crystal	symmetry	method	optical dielectric constant ε<sub>∞</sub> calculated with HSE06	experimental value
Ge<sub>3</sub>LuO<sub>9</sub>Rb<sub>3</sub>	P2<sub>1</sub>2<sub>1</sub>2<sub>1</sub>	HSE06, on the structure from r2SCAN	2.62	-
LiMgF3	Pna21	HSE06, on the structure from r2SCAN	1.94	-
NaLaSiO4	Pnma	HSE06, on the structure from r2SCAN	2.84	-
O<sub>5</sub>Sr<sub>3</sub>	C2/m	HSE06, on the structure from r2SCAN	3.10	-
O<sub>4</sub>Rb<sub>3</sub>Ta	Pnma	HSE06, on the structure from r2SCAN+rVV10	2.54	-
KCO2(NO3)	P1	HSE06, on the structure from r2SCAN	1.96	-
zinc-blende BeSe	F-43m	HSE06, on the structure from r2SCAN	5.57	electronic permittivity = 6.1
BeF<sub>2</sub>	P6<sub>3</sub>mc	HSE06, on the structure from r2SCAN+rVV10	1.54	-